{"compound": "Zn5Ga", "space_group": "R32, No. 155", "method": "PBE", "average volume per atom [Å³/atom]": 16.4}
{"compound": "SnSi13", "space_group": "R3", "method": "GFN1-xTB (tight binding)", "average volume per atom [Å³/atom]": 22.5}
{"compound": "K2CoSe2O6", "space_group": "C2/m, No. 12", "method": "PBE+U", "average volume per atom [Å³/atom]": 15.6}
{"compound": "ordered WS0.75Se1.25", "space_group": "P3m1, No. 156", "system": "-2% (0001) biaxial strain", "method": "GFN1-xTB (tight binding)", "average volume per atom [Å³/atom]": 17.4}
{"compound": "BaHfO2S", "space_group": "P4/mmm, No. 123", "method": "RPBE", "average volume per atom [Å³/atom]": 18.8}
{"compound": "Ba2YInSe5", "space_group": "Cmc21, No. 36", "system": "+3% (001) biaxial strain", "method": "r2SCAN", "average volume per atom [Å³/atom]": 31.3, "observed": "unstrained Ba2YInSe5 (Cmc21): volume 29.37 Å³/atom (153 K, diffraction)"}
{"compound": "ScBP2", "space_group": "P-3m1, No. 164", "system": "pressure: 2.5 GPa", "method": "PBEsol", "average volume per atom [Å³/atom]": 14.4}
{"compound": "2H-copper gallium oxide", "space_group": "P63/mmc, No. 194", "method": "rev-vdW-DF2", "average volume per atom [Å³/atom]": 11.4, "observed": "CuGaO2 (R-3m): volume 11.32 Å³/atom (diffraction)"}
{"compound": "titanium monosilicide (TiSi)", "space_group": "Cmmm, No. 65", "method": "LDA", "average volume per atom [Å³/atom]": 13.8}
{"compound": "2H-lead iodide", "system": "-2.25% (0001) biaxial strain", "method": "LDA", "average volume per atom [Å³/atom]": 38.2, "observed": "unstrained PbI2 (P-3m1): volume 41.79 Å³/atom (diffraction)"}
{"compound": "Na2PtC2", "space_group": "P-3m1", "method": "r2SCAN", "average volume per atom [Å³/atom]": 18.1}
{"compound": "Zr2N", "space_group": "P42/mnm, No. 136", "method": "PBEsol", "average volume per atom [Å³/atom]": 15.7}
{"compound": "CuInW2O8", "space_group": "C2/c, No. 15", "system": "+1% (001) biaxial strain", "method": "PBEsol", "average volume per atom [Å³/atom]": 11.7, "observed": "unstrained CuInW2O8 (C2/c): volume 11.68 Å³/atom (diffraction)"}
{"compound": "Bi4OSe4Te", "space_group": "Cm, No. 8", "method": "PBE+D3(BJ)", "average volume per atom [Å³/atom]": 28.2}
{"compound": "Ti7V", "space_group": "P-6m2, No. 187", "system": "-1% (0001) biaxial strain", "method": "MACE-MPA-0 (machine-learned potential)", "average volume per atom [Å³/atom]": 16.7}
{"compound": "La2ScTa", "space_group": "Pmm2, No. 25", "method": "MACE-MPA-0 (machine-learned potential)", "average volume per atom [Å³/atom]": 26.5}
{"compound": "TaVCN", "space_group": "Pmm2, No. 25", "method": "PBE", "average volume per atom [Å³/atom]": 10.1}
{"compound": "Cs2Sn2Br3I3", "space_group": "Cmmm, No. 65", "system": "[100] axis strained uniaxially by -1.5%", "method": "SevenNet-l3i5+D3(BJ) (machine-learned potential)", "average volume per atom [Å³/atom]": 42.2}
{"compound": "rutile (titanium dioxide)", "method": "WC", "average volume per atom [Å³/atom]": 10.3, "observed": "volume 10.40 Å³/atom (diffraction)"}
{"compound": "ZnCdO2", "space_group": "P4/mmm", "system": "at 12 GPa", "method": "PBEsol", "average volume per atom [Å³/atom]": 10.9}
{"compound": "B2PSb", "space_group": "P3m1", "method": "PET-MAD-S 1.6 (machine-learned potential)", "average volume per atom [Å³/atom]": 14.8}
{"compound": "rhombohedral lanthanum aluminate", "space_group": "R-3c, No. 167", "system": "pressure: 6 GPa", "method": "MACE-MPA-0 (machine-learned potential)", "average volume per atom [Å³/atom]": 10.8, "observed": "LaAlO3 (R-3c) at ambient pressure: volume 11.05 Å³/atom (diffraction)"}
{"compound": "cubic perovskite barium titanate", "system": "-0.8% (001) biaxial strain", "method": "PBE", "average volume per atom [Å³/atom]": 13.0, "observed": "unstrained BaTiO3 (Pm-3m): volume 13.14 Å³/atom (298 K, diffraction)"}
{"compound": "CoZnO2", "space_group": "P3m1, No. 156", "system": "+1.5% (0001) biaxial strain", "method": "PBE", "remark": "not the ground state", "average volume per atom [Å³/atom]": 12.3}